How well do first-principles methods describe RbCdBr3 (Pnma)?

Density. Calculations give 4.71 g/cm³ with HSEsol, 4.3 g/cm³ with DFT-PBE, 4.73 g/cm³ with r2SCAN+rVV10 and 4.54 g/cm³ with DFT (r2SCAN). Experiment gives 4.68 g/cm³ (NH4CdCl3 type).

Formation energy. Calculations give -1.253 eV/atom with DFT-PBE, -1.463 eV/atom with r2SCAN+rVV10, -1.388 eV/atom with HSEsol and -1.467 eV/atom with DFT (r2SCAN). Experiment gives -727 kJ/mol, or -1.507 eV per atom (formation enthalpy, by solution calorimetry).